compound  space group  system  measured  functional  remark  electron work function [eV]
SrSi<sub>2</sub>(11-20) surface  #166  5.8-Å-thick slab  -  DFT-PBEsol  doubtful  2.1
3R-TaSe<sub>2</sub>  -  nanosheet, 4L  TaSe2 (P63/mmc): work function 5.5 eV (film, 4 layers, in-situ ultraviolet photoemission)  PBE+D3(BJ)  -  5.4